When hexagonal WTaS₂Se₂ (space group #187) is calculated with rev-vdW-DF2, the near-Fermi-level density of states (DOS, window half-width ≈ 0.4 eV) is 0.365 states/eV per atom.
We ran HSE on orthorhombic RbAuS (space group #63) and found that its computed minimum direct energy gap is 3.137 eV.
We ran r²SCAN on bcc tantalum and found that its mean atomic volume is 18.1 A^3/atom. As measured, it has a volume of 18.06 Å³/atom (diffraction).
When a substitutional Bi impurity at the Sn site (site 1 of 2) in monoclinic SnGeSiN₄ (space group #6) (substituted fraction x = 1/4) is calculated with MACE-MPA-0 (machine-learned potential), the substitution energy E_sub is 2.25 eV.
When a (001)-oriented orthorhombic ReP₃ surface (space group #62) (5.2 Å thick film) is calculated with GGA-PBE, the work function is 5.08 eV.
When a (110)-oriented zinc-blende copper(I) bromide surface (6.1 Å thick film) is calculated with PBEsol+D3(BJ), the E_vac − E_CBM is 4.15 eV.
We ran r2SCAN+D3(BJ)-ATM on a (110)-oriented orthorhombic TiWGe₂Si₂ surface (space group #22) (4.1 Å thick film) and found that its work function is 4.24 eV.
When monoclinic zirconium dioxide (space group #12) is calculated with MACE-MPA-0 (machine-learned potential), the E_f is -3.48 eV per atom. Experimentally, ZrO2 (monoclinic, P21/c) has a formation enthalpy of -259 kcal/mol (298 K).
We ran HSE06@PBE on rhombohedral gallium telluride (space group #160) and found that its computed electronic band gap is 0.48 eV. In the lab, GaTe (monoclinic, C2/m) shows a band gap of 1.7 eV.
We ran rev-vdW-DF2 on a 2D form of monoclinic ordered SnS₁.₅Se₀.₅ (space group #6) (2L) and found that its cleaving energy is 0.34 J/m2.
When Al substituting for Si (site 2 of 2) in 4H-SiC (space group P63mc) (1 in 16) is calculated with PET-MAD-S 1.6 (machine-learned potential), the substitution energy E_sub is 1.17 eV.
When orthorhombic AgCuAu₂Sn₂ (space group #71) is calculated with PET-OMat-S (machine-learned potential), the lowest Γ-point phonon frequency excluding acoustic modes (imaginary reported as negative) is 42.76 1/cm.
We ran GGA-PBE on chalcopyrite magnesium silicon phosphide and found that its lattice parameter along the a axis is 5.746 angstrom, its lattice parameter c is 10.25 angstrom, its density is 2.243 g/cm³, its average nearest-neighbor distance ⟨d_NN⟩ is 2.338 angstrom and its average distance between Si and its 4 nearest neighbours is 2.265 angstrom. In experiments on it, a = 5.72, c = 10.12 Å (chalcopyrite, 298 K) and the density is 2.3 g/cm³ (chalcopyrite, 298 K, X-ray).
When a (100)-oriented tetragonal RuCuAl₄ surface (space group #97) (5.9 Å thick film) is calculated with vdW-DF-C09, the work function is 4.12 eV.
We ran PBE+D3 on a substitutional Si impurity at the Al site (4-fold site) in trigonal Al₂CS (space group #156) (substituted fraction x = 1/18) (remark: doubtful: it includes the strain energy of another functional's geometry) and found that its substitution energy E_sub is 2.36 eV.
When trigonal In₃Ga₃SbP₅ (space group #157) is calculated with GGA-PBE (remark: doubtful: it includes the strain energy of another functional's geometry), the energy of mixing ΔE_mix (reference states: InGaSb₂ and InGaP₂, both in space group P3m1) is -4.175 meV atom⁻¹.